First-principles data

Compound & Symmetry & experiment & Method & Mean atomic volume [Å³ per atom] \\
\hline
Au$_{15}$Pd & P$\bar{6}$m2 & - & r²SCAN & 17 \\
Ho$_{3}$O$_{6}$Sc & R$\bar{3}$ & - & r²SCAN & 14 \\
In2GeTe4 & I-4 & - & r2SCAN+rVV10 & 36 \\
melilite-type Be$_{2}$O$_{7}$SiY$_{2}$ & - & volume = 10.50 Å³/atom (diffraction) & r²SCAN & 11 \\
CCuNb$_{2}$ & P6$_{3}$/mmc & - & r²SCAN & 14 \\
ClNZn$_{2}$ & Pna2$_{1}$ & - & r²SCAN & 17 \\
MoTe$_{6}$W$_{2}$ & P$\bar{6}$m2 & - & r2SCAN+rVV10 & 27 \\
H$_{8}$KN$_{4}$Y & C2/c & - & r²SCAN & 11 \\
MgO$_{3}$V & P$\bar{1}$ & MgO3V (Cmmm): volume = 13.88 Å³/atom (diffraction) & r2SCAN+U & 10 \\
Ba$_{3}$Nb$_{2}$O$_{9}$V & P$\bar{3}$m1 & - & r2SCAN+U & 14 \\
BaNiP2O7 & P-1 & - & r2SCAN+U & 13 \\
NO$_{3}$PSr$_{2}$ & Pnma & - & r²SCAN & 14 \\
antifluorite beryllium carbide & - & volume = 6.77 Å³/atom (diffraction) & r²SCAN & 7 \\
Ag$_{2}$NiS$_{4}$V & P$\bar{4}$2m & - & r²SCAN & 24 \\
Br$_{6}$In$_{2}$Th & C2/c & - & r2SCAN+rVV10 & 32 \\
Al$_{2}$Mg$_{2}$S$_{2}$Se$_{3}$ & P$\bar{3}$m1 & - & r2SCAN+rVV10 & 22 \\